Computed values

HSE run on GaAl2BP4 [R3m], -2.4% biaxial strain in the (0001) plane finished: calculated energy gap = 1.51 eV
r²SCAN run on Ga2AlP2As [Imm2] finished: calculated energy gap = 1.82 eV
GW (G0W0 from PBEsol) run on Rb2SBr4 [I4/mmm] finished: calculated energy gap = 4.07 eV
WC run on Nb5Re [P4/mmm] finished: calculated energy gap = 0.00 eV
DD-RSH-CAM run on SrYAgSSe2 [Cmcm] finished: calculated energy gap = 2.77 eV
HSE run on AlGaV2O8 [C2/m] finished: calculated energy gap = 4.74 eV
HSE12s run on ZrAuGe2 [P4/nmm], on the lattice of ZrCuGe2 finished: calculated energy gap = 0.00 eV
WC run on chalcostibite copper antimony disulfide, under biaxial strain of -2.4% in the (001) plane, other dimensions fixed finished: calculated energy gap = 0.60 eV; vs observed: unstrained CuSbS2 (Pnma): band gap = 1.5 eV
DD-r2SCANH run on lead tin telluride (Pb5SnTe6) [P-3m1] finished: calculated energy gap = 1.00 eV
RS-DDH run on yttrium scandium fluoride (YScF6) [Fm-3m], lattice parameters set to YGaF6 values finished: calculated energy gap = 12.59 eV
DFT-LDA run on Ba3SSe2 [P-3m1], lattice parameters set to Pb3SSe2 values finished: calculated energy gap = 1.30 eV
revTPSS run on hafnium nitride (Hf4N) [Pm-3m], -0.75% strain applied along the [001] axis finished: calculated energy gap = 0.00 eV
HSE run on Li2ZnSnSe2Te2 [C2], lattice parameters set to Li2CdSnSe2Te2 values finished: calculated energy gap = 1.57 eV
HSE run on cadmium chloride (CdCl3) [C2] finished: calculated energy gap = 4.27 eV
PBEsol+SOC run on Heusler YPd2Sn, under 2.5 GPa finished: calculated energy gap = 0.00 eV; vs observed: YPd2Sn (Fm-3m) at ambient pressure: band gap = 0 eV (a metal, no gap)
mBJ run on Zn2GeSiN4 [I-4], -3% biaxial strain in the (001) plane, other dimensions held finished: calculated energy gap = 3.92 eV